First-principles data

Within HSE06, Ac1 Cl1 O1 [P4/nmm] is found to have a bulk modulus in HSE06 of 68 GPa, a shear modulus in HSE06 of 33 GPa and a Young's modulus in HSE06 of 85 GPa.
Within HSE06, LiAlGe [F-43m] is found to have a bulk modulus in HSE06 of 63 GPa, a shear modulus in HSE06 of 58 GPa and a Young's modulus in HSE06 of 133 GPa.
Co1 Cs1 O4 Sn1 [Pmmn] was studied in HSE06, where its bulk modulus in HSE06 equals 81 GPa, its shear modulus in HSE06 equals 33 GPa and its Young's modulus in HSE06 equals 87 GPa.
When Co1 La1 O3 (R-3c) is measured, the bulk modulus is 134 GPa (powder, 120 K, neutron diffraction to 6 GPa) and the Young's modulus is 83 GPa (ceramic). Within HSE06, Co1 La1 O3 [R-3c] is found to have a bulk modulus in HSE06 of 208 GPa, a shear modulus in HSE06 of 103 GPa and a Young's modulus in HSE06 of 265 GPa.
Ag1 F1 Se1 Sr1 [P4/nmm] was studied in HSE06, where its bulk modulus in HSE06 equals 55 GPa, its shear modulus in HSE06 equals 28 GPa and its Young's modulus in HSE06 equals 71 GPa.
Within HSE06, Al1 K1 Ni2 O6 [R-3] is found to have a bulk modulus in HSE06 of 77 GPa, a shear modulus in HSE06 of 42 GPa and a Young's modulus in HSE06 of 106 GPa.
Ge1 I1 O6 Rb1 [P312] was studied in HSE06, where its bulk modulus in HSE06 equals 62 GPa, its shear modulus in HSE06 equals 30 GPa and its Young's modulus in HSE06 equals 78 GPa.
Na2 O2 [P-62m] was studied in HSE06, where its bulk modulus in HSE06 equals 54 GPa, its shear modulus in HSE06 equals 33 GPa and its Young's modulus in HSE06 equals 81 GPa.
Experiment gives B2O3 (Cmc21) a bulk modulus of 169 GPa (powder, synchrotron X-ray diffraction in a diamond anvil cell). Experiment gives B2O3 (amorphous) a Young's modulus of 17 GPa. Experiment gives B2O3 (amorphous, glass) a shear modulus of 6.7 GPa (ultrasonic). β-B<sub>2</sub>O<sub>3</sub> was studied in HSE06, where its bulk modulus in HSE06 equals 179 GPa, its shear modulus in HSE06 equals 174 GPa and its Young's modulus in HSE06 equals 395 GPa.